DFT results

* Ba3SrRu2O9 (P-3m1): DFT (r2SCAN) average on-site IFC (Ba) 80 N/m, average on-site IFC (Sr) 195 N/m, average on-site IFC (Ru) 543 N/m, average on-site IFC (O) 171 N/m
* FeAl2TeO8 (Cmmm), at 300 K: r2SCAN+U phonon frequency at 50% of cumulative κ_lat (grain size 100 nm) 173 cm^-1, phonon frequency at 90% of cumulative κ_lat (grain size 100 nm) 410 cm^-1
* V3Rh (Pm-3n): DFT (r2SCAN) volume 13 Å^3/atom; vs lab value: volume = 13.54 Å³/atom (diffraction)
* PtBa3Se2 (Immm), absolute temperature 300 K: r2SCAN+rVV10 median mean free path of heat carriers 26 nm, κ-weighted median phonon speed 1.5 km s⁻¹, median heat-carrier lifetime 17 ps
* CuNa2SbS3 (P21/c): DFT (r2SCAN) root-mean-square displacement of antimony atoms along a at 298 K 0.106 Å, r.m.s. amplitude of vibration of antimony parallel to the b axis at 298 K 0.106 Å, rms displacement of Sb along c at 298 K 0.119 Å, root-mean-square displacement of sulfur atoms along a at 298 K 0.131 Å, r.m.s. amplitude of vibration of sulfur parallel to the b axis at 298 K 0.129 Å, rms displacement of S along c at 298 K 0.122 Å
* GeTaP3O12 (R3c): DFT (r2SCAN) Kurtz–Perry effective second-harmonic generation coefficient dKP 1.22 pm/V, d_max for E(2ω) ∥ E(ω) 2.03 pm/V, Miller δ 0.167 pm/V
* copper disulphide (CuS2) (Pnnm): DFT (r2SCAN) λ 0.42, relative contribution of the three lowest phonon branches to λ 23 %, superconducting critical temperature Tc 0.47 K, superconducting critical temperature Tc (anisotropic calculation) 0.58 K, McMillan Tc 0.53 K, Tc^AD 0.54 K; vs lab value: CuS2 (Pa-3): electron–phonon coupling constant = 0.47 (by McMillan's formula, from Tc and the Debye temperature); CuS2 (pyrite type, Pa-3): superconducting temperature = 1.56 K (superconducting below this temperature)
* MgBeTe2 (Pmn21), at 300 K: r2SCAN+rVV10 phonon frequency at 50% of cumulative κ_lat (grain size 100 nm) 66 cm^-1, phonon frequency at 90% of cumulative κ_lat (grain size 100 nm) 109 cm^-1
* GaLiNa2As2 (Cmce): DFT (r2SCAN) energy above the ground-state hull 0.0 meV atom⁻¹, cohesive energy 2.74 eV atom⁻¹, crystal density 3.67 g cm⁻³
* Sn3BF9 (P21/c): r2SCAN+rVV10 minimum boron–fluorine bond distance d_min 1.38 Å, minimum tin–fluorine bond distance d_min 2.07 Å
* PtTmSb (F-43m): DFT (r2SCAN) root-mean-square displacement of Tm along one axis at 298 K 0.070 Å, root-mean-square displacement of Pt along one axis at 298 K 0.077 Å, root-mean-square displacement of Sb along one axis at 298 K 0.069 Å
* Mo3Se4S2 (P3m1): r2SCAN + SOC (remark: The undoped crystal's own electrons and holes change the coefficient by 10 μV/K or more up to 10¹⁸ per cm³ at 600 K and up to 10¹⁹ at 900 K, and the second set's often at heavier doping and lower temperature too. Those values, of which some even have their sign reversed, hang on the gap, and on giving electrons and holes the same relaxation time. r2SCAN usually makes a gap too narrow. HSE06 gives these bands a gap of 0.83 eV) intrinsic σ/τ at room temperature 7.7e-05 ×10¹⁸ per Ω m s, intrinsic σ/τ at 600 K 0.033 ×10¹⁸ per Ω m s, intrinsic σ/τ at 900 K 0.31 ×10¹⁸ per Ω m s